Computed values

formula & symmetry & case & theory & remark & result & experimental value \\
\hline
B2 MgSc & Pm-3m & started as CsCl type & WC & doubtful: it includes the strain energy of another functional's geometry & energy of formation -0.03 eV per atom & - \\
9R-barium germanate & R$\bar{3}$m & - & rigid-ion Morse (force field) & - & bulk modulus 132 GPa & - \\
HfSn$_{3}$O$_{8}$ (hafnium tin oxide) & Fmm2 & at 3 GPa & MACE-MPA-0 (machine-learned potential) & - & volume 28.8 Å³ per atom & - \\
TiIrO$_{3}$ (titanium iridium oxide) & R3c & - & BLYP & - & net moment 0.19 μB per atom & - \\
SnPt2Se6 & P-3m1 & +3% biaxial strain in the (0001) plane, other dimensions held & r2SCAN+D3(BJ) & - & mean distance to the nearest neighbour 2.610 Å; shortest distance from Se to its first shell of neighbours 2.547 Å; longest distance from Se to its first shell of neighbours 2.731 Å & - \\
WTaO4 & P-6m2 & - & vdW-DF-C09 & - & density of states within about 0.2 eV of the Fermi level 0.475 states/eV per atom & - \\
CuAu-ordered Al$_{0.5}$In$_{0.5}$As & P$\bar{4}$m2 & uniaxial strain ε = +0.8% along [110] & PBEsol & - & lattice constant a 4.169 Å; lattice constant c 5.857 Å; density 4.757 g/cm³; mean distance to the nearest neighbour 2.514 Å; shortest distance from In to its first shell of neighbours 2.619 Å; longest distance from In to its first shell of neighbours 2.619 Å & - \\
fluorite cadmium fluoride & - & using the CaF$_{2}$ cell parameters & PBE0@PBE & - & calculated band gap 5.84 eV & unstrained CdF2 (Fm-3m): band gap 8.0 eV (approximate value) \\
O3-NaRuO$_{2}$ & - & uniaxial strain ε = -3% along [0001] & PET-OMat-S+D3(BJ) (machine-learned potential) & - & volume 10.6 Å³ per atom & unstrained NaRuO2 (R-3m): volume 10.84 Å³/atom (diffraction) \\
ordered Sc$_{0.5}$In$_{0.5}$N & Imma & - & PBE0+D3(BJ)-ATM & doubtful: it includes the strain energy of another functional's geometry & energy relative to the R-3m order 14.53 meV/atom & - \\
ordered Sn$_{0.625}$Si$_{0.375}$ & Cm & - & PET-MAD-S 1.6 (machine-learned potential) & - & energy of formation 0.17 eV per atom & - \\
B2 CoAl & Pm-3m & - & PBEsol & - & density 6.358 g/cm³; mean distance to the nearest neighbour 2.443 Å; lattice constant a 2.821 Å; mean distance from the Co site to its 8 nearest neighbours 2.443 Å & density 6.1 g/cm³, a = 2.86 Å \\
intermetallic Ti$_{2}$Al$_{3}$ & R$\bar{3}$m & - & PET-OMat-S (machine-learned potential) & - & volume 16.6 Å³ per atom & - \\
ordered AlP$_{0.4}$As$_{0.6}$ & R3m & (0001) biaxial strain, ε = -1% & PBE & - & strain normal to the (0001) plane 0.513 % & - \\
CuAu-ordered Al$_{0.5}$Ga$_{0.5}$As & P$\bar{4}$m2 & - & r2SCAN & - & volume 22.8 Å³ per atom & - \\
lead titanate (PbTiO$_{3}$) & P4mm & (001) biaxial strain, ε = +3.6% & r2SCAN & - & energy relative to the unstrained cell 15.42 meV/atom; mean in-plane stress, positive in tension 6.426 GPa & - \\
pyrochlore Y$_{2}$Mn$_{2}$O$_{7}$ & - & ferromagnetic & LDA+U & - & largest spin moment on one atom 2.995 μB & - \\
Zn$_{2}$AgBiO$_{4}$ (zinc silver bismuth oxide) & Pmc2$_{1}$ & (001) biaxial strain, ε = +1.5% & PBEsol & - & density of states within about 0.4 eV of the Fermi level 0.316 states/eV per atom; energy relative to the unstrained cell 3.013 meV/atom; mean in-plane stress, positive in tension 2.534 GPa & - \\
Nb$_{2}$Si$_{3}$C$_{3}$Sn$_{2}$ & P3m1 & using the Ge$_{2}$Si$_{3}$C$_{3}$Sn$_{2}$ cell parameters & rev-vdW-DF2 & - & density of states within about 0.2 eV of the Fermi level 0.803 states/eV per atom & - \\
α-lithium aluminum hexahydride & - & uniaxial strain ε = +2% along [0001] & MS2 & - & mean electron mass 0.66 electron masses & - \\
PtNi$_{3}$GeSi$_{3}$ & Pm & - & PBEsol & - & volume 12.9 Å³ per atom & - \\
WAl3 & I4/mmm & - & r2SCAN & - & density of states within about 0.2 eV of the Fermi level 0.592 states/eV per atom; mean Fermi velocity 4.380 10⁵ m/s & - \\
Co$_{4}$InP (cobalt indium phosphide) & P$\bar{6}$m2 & - & PBE & - & volume 12.3 Å³ per atom & - \\
HfO2 & Pa-3 & - & PBE & without LO-TO splitting & top optical phonon 672 cm⁻¹ & HfO2 (monoclinic, P21/c): highest zone-centre phonon 774 cm⁻¹ (highest Raman-active mode, Raman spectroscopy) \\